| compound | symmetry | system | functional | remark | calculated minimum direct band gap [eV] | measured |
|---|---|---|---|---|---|---|
| Ba2HgO2Br2(010) slab | C2/m | 8.5 Å film | HSE06 hybrid DFT | - | 4.507 | - |
| PtSSe | R-3m | sheet, 4 layers | HSE06+D3 | - | 1.710 | - |
| Cu2GeSSe2 | Cmc21 | (100) surface, 11.5 Å film | HSEsol+SOC | - | 1.422 | - |
| BaCaCdAsBi(100) slab | Cmc2_1 | 4.6 Å film | r2SCAN meta-GGA | - | 1.123 | - |
| CaI2 | R-3m | - | HSEsol | - | 5.084 | - |
| ZrSnS2Se2 | C2/m | 2D sheet, 2 layers | HSE06+D3 | - | 1.589 | - |
| OsTlO3(11-20) slab | R-3 | 5.4 Å film | HSE06 hybrid DFT | - | 0.627 | - |
| CdZn3S3Te(010) slab | Cm | 5.9 Å film | HSE06 hybrid DFT | - | 3.045 | - |
| Sb2AsSe2 | C2/m | sheet, 1 layer | r²SCAN+D3(BJ) | - | 1.047 | - |
| Cu2CrS4 | I-42m | - | DFT-LDA | - | 0.611 | - |
| LaAgO(100) slab | P4/nmm | 12.0 Å film | DFT-LDA | doubtful: the gap is so narrow that the bands may be crossed or inverted | 0.107 | - |
| scheelite-type LuVO4 | I4_1/a | - | HSE12s | - | 4.646 | LuVO4 (I41/amd): optical gap 3.76 eV (at an unstated temperature, by optical absorption, on a single crystal) |